Simulation summary

compound; space group; case; theory; remark; result; experiment
HoPo; I4/mmm; under biaxial strain of +3% in the (001) plane; PBEsol; doubtful; "lattice constant a 4.558 Å; distance from Ho to its farthest first-shell neighbor 3.278 Å; out-of-plane strain normal to (001) -0.465 %"; -
MgHgS2; Pmc21; -; HSE06; -; "lattice constant a 4.117 Å; lattice parameter b 7.060 Å; unit cell dimension c 6.680 Å; density 4.943 g/cm^3; average nearest-neighbor distance ⟨dNN⟩ 2.479 Å"; -
FeSc4; I4/m; -; r2SCAN; -; "lattice constant a 8.114 Å; unit cell dimension c 3.194 Å; density 3.723 g/cm^3; average nearest-neighbor distance ⟨dNN⟩ 2.684 Å; d_min(Fe–first shell) 2.684 Å; distance from Fe to its farthest first-shell neighbor 2.684 Å"; -
Al3In3Se2Te4; Cm; under biaxial strain of +1% in the (001) plane; HSE06+D3; -; "lattice constant a 19.07 Å; lattice parameter b 4.094 Å; unit cell dimension c 10.58 Å; density 4.596 g/cm^3; average nearest-neighbor distance ⟨dNN⟩ 2.632 Å; d_min(Al–first shell) 2.505 Å"; -
NiSeO3; Pnma; -; HSE06; not the ground state; "lattice constant a 5.902 Å; lattice parameter b 7.543 Å; unit cell dimension c 4.950 Å; density 5.596 g/cm^3; average nearest-neighbor distance ⟨dNN⟩ 1.787 Å; d_min(O–first shell) 1.712 Å"; -
CuInO; P21/m; at 4.5 GPa; r2SCAN; -; "lattice constant a 6.048 Å; lattice parameter b 5.529 Å; unit cell dimension c 6.150 Å; density 6.836 g/cm^3; average nearest-neighbor distance ⟨dNN⟩ 1.987 Å; d_min(Cu–first shell) 1.829 Å"; -
Sn3Au2; P63/mmc; -; r2SCAN; -; "lattice constant a 4.609 Å; unit cell dimension c 13.24 Å; density 10.23 g/cm^3; average nearest-neighbor distance ⟨dNN⟩ 2.849 Å"; -
Al2Fe3Si; P-3m1; -; PBEsol; -; "lattice constant a 3.953 Å; unit cell dimension c 4.856 Å; density 6.307 g/cm^3; average nearest-neighbor distance ⟨dNN⟩ 2.406 Å; d_min(Si–first shell) 2.403 Å; distance from Si to its farthest first-shell neighbor 2.428 Å"; -
Mo3W4; R-3m; under biaxial strain of +1.2% in the (0001) plane; r2SCAN; -; "lattice constant a 4.525 Å; unit cell dimension c 18.96 Å; density 15.16 g/cm^3; average nearest-neighbor distance ⟨dNN⟩ 2.708 Å; d_min(Mo–first shell) 2.709 Å; distance from Mo to its farthest first-shell neighbor 2.764 Å"; -
Al3Cu6NbTi2; P4/mmm; under biaxial strain of -1.5% in the (001) plane; PBEsol; -; "lattice constant a 2.798 Å; unit cell dimension c 20.37 Å; density 6.775 g/cm^3; average nearest-neighbor distance ⟨dNN⟩ 2.564 Å; d_min(Ti–first shell) 2.668 Å; distance from Ti to its farthest first-shell neighbor 2.798 Å"; -
cubic GeTe; Fm-3m; at 8 GPa; r2SCAN; -; "lattice constant a 5.734 Å; density 7.056 g/cm^3; average nearest-neighbor distance ⟨dNN⟩ 2.867 Å; d_min(Ge–first shell) 2.867 Å; distance from Ge to its farthest first-shell neighbor 2.867 Å; relative change in volume ΔV/V0 -11.63 %"; "GeTe (Fm-3m) at ambient pressure: a = 5.986 Å (diffraction); GeTe (β, cubic, Fm-3m) at ambient pressure: density 6.19 g/cm³"
delta-WN; P-6m2; ε_[0001] = +1.5%, uniaxial; r2SCAN; -; "lattice constant a 2.839 Å; unit cell dimension c 2.931 Å; density 16.06 g/cm^3; average nearest-neighbor distance ⟨dNN⟩ 2.199 Å; d_min(W–first shell) 2.199 Å; distance from W to its farthest first-shell neighbor 2.199 Å"; "unstrained WN (delta, hexagonal, P-6m2): a = 2.893, c = 2.826 Å; unstrained WN (hexagonal, P-6m2): density 15940 kg/m³"
GeSb2Se2Te2; R-3m; -; r2SCAN; -; "lattice constant a 4.155 Å; unit cell dimension c 37.70 Å; density 6.446 g/cm^3; average nearest-neighbor distance ⟨dNN⟩ 2.893 Å"; -
InY3N2; P63/mmc; at 8 GPa; r2SCAN; -; "lattice constant a 3.430 Å; unit cell dimension c 20.91 Å; density 6.382 g/cm^3; average nearest-neighbor distance ⟨dNN⟩ 2.509 Å; d_min(N–first shell) 2.349 Å; distance from N to its farthest first-shell neighbor 2.444 Å"; -
Ni3Pt2Co3; R-3m; -; r2SCAN; -; "lattice constant a 4.126 Å; unit cell dimension c 20.00 Å; density 12.55 g/cm^3; average nearest-neighbor distance ⟨dNN⟩ 2.478 Å"; -
CdAlAg10; C2/m; under biaxial strain of -1.5% in the (010) plane; r2SCAN; -; "lattice constant a 9.517 Å; lattice parameter b 8.907 Å; unit cell dimension c 4.922 Å; density 9.863 g/cm^3; average nearest-neighbor distance ⟨dNN⟩ 2.837 Å; d_min(Cd–first shell) 2.894 Å"; -
zircon-type ScVO4; I41/amd; -; HSE06; -; "lattice constant a 6.789 Å; unit cell dimension c 6.110 Å; density 3.771 g/cm^3; average nearest-neighbor distance ⟨dNN⟩ 1.768 Å; d_min(V–first shell) 1.694 Å; distance from V to its farthest first-shell neighbor 1.694 Å"; a = 6.779, c = 6.132 Å (powder X-ray diffraction), density 3600 kg/m³
HfSrN2O8; P-3; -; HSE06; -; "lattice constant a 4.634 Å; unit cell dimension c 7.487 Å; density 5.034 g/cm^3; average nearest-neighbor distance ⟨dNN⟩ 1.527 Å"; -
TiZrTe4; P2/m; ε_[001] = -2%, uniaxial; r2SCAN+D3(BJ); -; "lattice constant a 6.626 Å; lattice parameter b 3.904 Å; unit cell dimension c 6.603 Å; density 6.314 g/cm^3; average nearest-neighbor distance ⟨dNN⟩ 2.799 Å; d_min(Ti–first shell) 2.787 Å"; TiZrTe4 (P2/m): c = 6.55 Å (X-ray diffraction, on the paper's own axes)
VMgO3; Cmcm; under biaxial strain of +1.6% in the (100) plane; HSE06; -; "lattice constant a 5.221 Å; lattice parameter b 10.25 Å; unit cell dimension c 5.304 Å; density 2.885 g/cm^3; average nearest-neighbor distance ⟨dNN⟩ 1.834 Å; d_min(O–first shell) 1.645 Å"; -
C13H17Cl2N5O2Pt; P-1; -; rVV10; -; "lattice constant a 6.697 Å; lattice parameter b 11.54 Å; unit cell dimension c 12.07 Å; density 2.149 g/cm^3; average nearest-neighbor distance ⟨dNN⟩ 1.203 Å"; -
GaB2P2Sb; P3m1; -; r2SCAN; -; "lattice constant a 3.599 Å; unit cell dimension c 8.906 Å; density 4.572 g/cm^3; average nearest-neighbor distance ⟨dNN⟩ 2.122 Å"; -
Sb2AgTe4; P3m1; -; r2SCAN+rVV10; -; "lattice constant a 4.065 Å; unit cell dimension c 15.43 Å; density 6.483 g/cm^3; average nearest-neighbor distance ⟨dNN⟩ 2.894 Å"; -
Ga2Cr5C3; R-3m; -; r2SCAN; -; "lattice constant a 2.870 Å; unit cell dimension c 44.13 Å; density 6.891 g/cm^3; average nearest-neighbor distance ⟨dNN⟩ 2.090 Å; d_min(C–first shell) 1.929 Å; distance from C to its farthest first-shell neighbor 2.053 Å"; -